Computed values

DFT-HSE06 gives InAlP2 (P-4m2) (at 2 GPa) a calculated band gap of 2.10 eV. In the lab, Al0.5In0.5P (alloy, F-43m) shows a smallest direct gap of 2.69 eV (film, 5 K).
r2SCAN+SOC gives SrIn2I4 (C2/m) (under an applied pressure of 4 GPa) a calculated band gap of 1.80 eV.
LDA (VWN) gives aluminium nitride a calculated band gap of 4.27 eV. In the lab, it shows a band gap of 6.02 eV (298 K, direct).
B3LYP predicts that Al2CO (P-4m2) has a calculated band gap of 2.56 eV.
TASK gives hexagonal cadmium monosulfide (+3% isotropic strain within the (0001) plane) a calculated band gap of 2.57 eV. Experiment gives unstrained CdS (wurtzite, P63mc) a band gap of 2.5 eV (bulk).
HISS predicts that RePd2 (Cmcm) has a calculated band gap of 0.00 eV.
DFT-r2SCAN predicts that CdZn7S6Se2 (P3m1) has a calculated band gap of 1.90 eV.
r2SCAN-L predicts that PbCu2O3 (Cmmm) (using the BaCu2O3 cell parameters) has a calculated band gap of 0.00 eV.